| Crystal | Space group | System | Method | Remark | Result | expt. |
|---|---|---|---|---|---|---|
| Cu4Ni3Rh | I4/mmm | pressure: 15 GPa | r²SCAN | - | density of states within about 0.2 eV of the Fermi level 1.115 states/eV per atom; spin polarisation near the Fermi level -67.32 %; largest spin moment on one atom 0.634 μB | - |
| Ge7C | Pmm2 | +3% (010) biaxial strain, out-of-plane dimension fixed | r²SCAN | - | density of states within about 0.2 eV of the Fermi level 0.061 states/eV per atom; energy relative to the unstrained cell 20.51 meV/atom; mean in-plane stress, positive in tension 5.336 GPa | - |
| Sc5P4S | I4/mmm | at 6 GPa | HISS | - | theoretical band gap 0.00 eV | - |
| BiGaIn6 | P4/mmm | under biaxial strain of +3% in the (100) plane | LAK | - | density of states within about 0.2 eV of the Fermi level 0.419 states/eV per atom | - |
| Au2Ti2C | R-3m | - | MACE-MPA-0 (machine-learned potential) | - | shear modulus (Hill average) 40.89 GPa; Young's modulus (Hill average) 110.2 GPa; elastic constant C11 190.5 GPa; elastic constant C12 85.59 GPa; elastic constant C13 90.69 GPa; elastic constant C33 172.3 GPa | - |
| Cd2BeMgTe4 | P3m1 | - | PBEsol | - | hole mass (harmonic mean over directions) 0.297 m_e; shear modulus (Hill average) 14.76 GPa; Young's modulus (Hill average) 39.67 GPa; elastic constant C11 59.55 GPa; elastic constant C12 32.07 GPa | - |
| alpha-PbO2-type SnO2 | - | ε_[001] = +2.4%, uniaxial | rigid-ion Morse (force field) | - | volume 12.0 Å³ per atom | unstrained SnO2 (P42/mnm): volume 11.92 Å³/atom (diffraction) |
| Kr | Im-3m | - | MACE-MPA-0+D3(BJ) (machine-learned potential) | - | volume 46.5 Å³ per atom | - |
| Cu4CdS5 | I-4 | - | LDA | - | theoretical band gap 0.00 eV | - |
| Zn3Mg3S2Se4 | P3m1 | - | TASK | - | hole mass (harmonic mean over directions) 0.539 m_e | - |
| FeLiI4 | P2/m | FM state | LAK | doubtful: it includes the strain energy of another functional's geometry | formation energy -0.80 eV per atom | - |
| Ca2Ir4ZnSn3 | P-4m2 | - | HSE06 | - | volume 20.5 Å³ per atom | - |